First-principles data

BiSeBr (space group P21/m), +1.12% shear strain between [010] and [100]; r2SCAN+D3(BJ); softest optical mode frequency at q = 0 (negative if unstable): 29.37 cm⁻¹
monoclinic Cu2CdPbS2Se2 (space group C2, #5), +1.2% shear strain between [010] and [100]; r2SCAN+SOC; DOS near E_F (about ±0.2 eV): 0.211 states/eV per atom
rhombohedral manganese cobalt molybdenum oxide Mn2CoMoO6 (space group R3, #146); optB88-vdW (remark: doubtful); DOS near E_F (about ±0.2 eV): 0.341 states/eV per atom; degree of spin polarisation around E_F: -61.46 %; largest atomic spin magnetic moment: 2.178 Bohr magnetons
MgHg3O4 (space group I4/mmm); GGA-PBEsol; DOS near E_F (about ±0.2 eV): 0.104 states/eV per atom; Hill-averaged shear modulus G_H: 28.44 GPa; VRH-averaged elastic modulus E: 79.27 GPa; elastic constant C11: 192.7 GPa; elastic constant C12: 151.3 GPa; elastic constant C13: 99.29 GPa
cubic intermetallic OsSn (space group P213, #198); r²SCAN; volume: 17.4 Å^3/atom
tetragonal cadmium mercury zinc selenide CdHgZn2Se4 (space group P-42m, #111); GGA-PBEsol (remark: doubtful: the gap is so narrow that the bands may be inverted); CBM effective mass: 0.03 mₑ
tetragonal scandium indium aluminum nitride ScInAl2N4 (space group P-4m2, #115), -1.2% biaxial strain in the (100) plane; DFT-LDA; calculated minimum direct band gap: 2.010 eV
D022 VPt3, +0.75% uniaxial strain along [110]; MEAM (force field) (remark: without LO-TO splitting); highest Γ-point phonon frequency: 317 cm⁻¹
rhombohedral rubidium cerium sulfide RbCeS2 (space group R-3m, #166); BEEF-vdW; volume: 30.6 Å^3/atom [expt.: volume = 29.77 Å³/atom (293 K, diffraction)]
Mg2ZnCdPt2O8 (space group Imm2), +0.5% uniaxial strain along [010]; r²SCAN (remark: without LO-TO splitting); highest Γ-point phonon frequency: 683 cm⁻¹
orthorhombic intermetallic MgSc2In (space group Pmmm, #47); HSE; θ_D from elastic constants: 384.1 K
tetragonal calcium tin telluride Ca4SnTe5 (space group I4/mmm, #139); optB86b-vdW (remark: doubtful: it includes the strain energy of another functional's geometry); formation enthalpy: -1.43 eV per atom
trigonal intermetallic Co5Pd (space group P-3m1, #164), at 5 GPa; DFT-LDA; magnetic moment per atom: 1.40 μB/atom
orthorhombic barium nickel oxide BaNiO2 (space group Cmcm, #63); TPSSh; calculated minimum direct band gap: 1.787 eV
rhombohedral rubidium lanthanum indium chloride RbLaIn2Cl6 (space group R3, #146), +1.6% biaxial strain in the (10-10) plane; r2SCAN+rVV10+SOC; calculated band gap E_g: 3.49 eV
tetragonal intermetallic MnCuPt8 (space group P4/m, #83); MACE-MPA-0 (machine-learned potential) (remark: not the ground state); volume: 15.1 Å^3/atom
Cs3Rb3H3Br2Cl (space group Cm); GGA-PBEsol; static dielectric constant κ: 7.4
trigonal mercury antimonide HgSb2 (space group P-3m1, #164); mBEEF; volume: 28.2 Å^3/atom
orthorhombic CN (space group Pnnm, #58), +1% uniaxial strain along [010], other dimensions held; HSE (remark: without LO-TO splitting); highest Γ-point phonon frequency: 1395 cm⁻¹ [expt.: unstrained CN (Pbca): highest zone-centre phonon = 2340 cm⁻¹ (20 K, Raman spectroscopy)]
tetragonal ordered Sn0.75Ge0.25O2 (space group P-4m2, #115); DD-r2SCANH; calculated band gap E_g: 4.08 eV
cubic cadmium carbide Cd2C (space group Fm-3m, #225); HISS; volume: 16.1 Å^3/atom
HgZn3S4 (space group P-43m); DFT-LDA; calculated band gap E_g: 1.10 eV
rhombohedral rubidium thallium barium chloride RbTlBa2Cl6 (space group R3, #146); r²SCAN; static dielectric constant κ: 7.1
rhombohedral ordered MnS0.4Te0.6 (space group R3m, #160); PET-OMat-S (machine-learned potential) (remark: not the ground state); formation enthalpy: -0.21 eV per atom
Cu3AsSe2S2 (space group Cmm2); r²SCAN; DOS near E_F (about ±0.4 eV): 0.406 states/eV per atom; maximum phonon frequency at Γ (simulation cell): 313.1 cm⁻¹; alloy formation enthalpy from the P-43m parent compounds Cu3AsS4 and Cu3AsSe4: 6.895 meV/atom
tetragonal cesium potassium mercury oxide CsKHgO2 (space group I4mm, #107); GGA-PBEsol; softest optical mode frequency at q = 0 (negative if unstable): 39.66 cm⁻¹; average ε_∞: 3.269; isotropically averaged refractive index n(λ → ∞): 1.808; n_e − n_o: 0.247
rhombohedral intermetallic Ti2Cr3Mo (space group R-3m, #166); HSEsol; volume: 13.6 Å^3/atom
tetragonal intermetallic HfAuAg2 (space group I4/mmm, #139); GGA-PBEsol; volume: 17.5 Å^3/atom
monoclinic intermetallic Ag10InSn (space group C2/m, #12), +3% biaxial strain in the (001) plane, other dimensions held; GGA-PBEsol; DOS near E_F (about ±0.4 eV): 0.278 states/eV per atom; energy relative to the unstrained structure: 19.68 meV/atom; average in-plane stress (σ_xx + σ_yy)/2 (tensile > 0): 5.465 GPa
rock-salt titanium carbide (space group Fm-3m, #225), +1.5% uniaxial strain along [110]; GFN1-xTB (tight binding); volume: 9.9 Å^3/atom [expt.: unstrained TiC (Fm-3m): volume = 10.13 Å³/atom (diffraction)]
CdZn6O7 (space group R3m); r2SCAN+D4 (remark: doubtful: it includes the strain energy of another functional's geometry); formation enthalpy: -1.57 eV per atom
K2PdO3 (space group C2/m); r²SCAN; ⟨d_NN⟩ (K site, 6-fold coordination): 2.632 angstrom